crystal & symmetry & case & theory & volume per atom [Å³ per atom] & measured \\
\hline
DyMn$_{2}$Pt$_{4}$In$_{2}$ & P6$_{3}$/mmc & - & DFT (PBE) & 19.2 & - \\
TaNi$_{3}$ & Pmmn & - & EAM (force field) & 11.9 & volume 12.34 Å³/atom (diffraction) \\
MgFeO$_{2}$ & R-3m & under biaxial strain of -0.8% in the (0001) plane & DFT (PBEsol) & 9.4 & - \\
Lu4CoSn8 & Pmm2 & +1% biaxial strain in the (001) plane & r2SCAN meta-GGA & 24.1 & - \\
FeZn$_{2}$Al$_{3}$ & R-3c & - & DFT (PBE) & 14.2 & - \\
2H-SiC & P63mc & started as wurtzite & PET-OMAD-S (machine-learned potential) & 10.4 & volume 10.34 Å³/atom (diffraction) \\
YNbO$_{4}$ (yttrium niobate) & P-4m2 & external pressure of 4 GPa & DFT (PBE) & 11.4 & YNbO4 (C2/c) at ambient pressure: volume 12.36 Å³/atom (diffraction) \\
BaSi (barium monosilicide) & Cmcm & - & DFT (PBEsol) & 30.0 & volume 30.97 Å³/atom (diffraction) \\
AuCuSb & Pmm2 & under biaxial strain of -1% in the (001) plane & PET-OMAD-S (machine-learned potential) & 18.1 & - \\
PbSn & R-3m & -1.5% biaxial strain in the (10-10) plane & DFT-LDA & 27.1 & - \\
Al$_{3}$NPAs & P3m1 & uniaxially strained by -1.2% along [0001] & DFT-LDA & 17.1 & - \\
RuNiSi$_{2}$ & P2$_{1}$ & uniaxially strained by -0.8% along [001] & DFT (PBEsol) & 11.9 & - \\
Sc$_{3}$Ga$_{2}$AlN$_{6}$ & Cm & - & SevenNet-l3i5+D3(BJ) (machine-learned potential) & 10.3 & - \\
Ta$_{2}$CN & P-6m2 & - & DFT (PBEsol) & 10.9 & - \\
In$_{3}$GaSe$_{4}$ & I-42m & - & DFT (PBE) & 27.9 & - \\
Mg$_{3}$Cd & P6$_{3}$/mmc & - & PET-MAD-S 1.6 (machine-learned potential) & 21.4 & - \\